Computed values

[vdW-DF3-opt2] As2 U1 [P4/nmm, #129] (remark: in its own antiferromagnetic order): net magnetic moment = 0.0 μB per atom
[BLYP] green phase BaGd2CuO5: electronic permittivity = 6.42
[vdW-DF-cx] Ag2 O2 Pd1 [Immm, #71]: volume = 13 Å³ per atom [observed: volume = 13.56 Å³/atom (diffraction)]
[revPBE] Cu2Sb-type Mn2Sb: net magnetic moment = 0.4 μB per atom [observed: saturation moment per atom = 0.627 μB (0 K, absolute saturation)]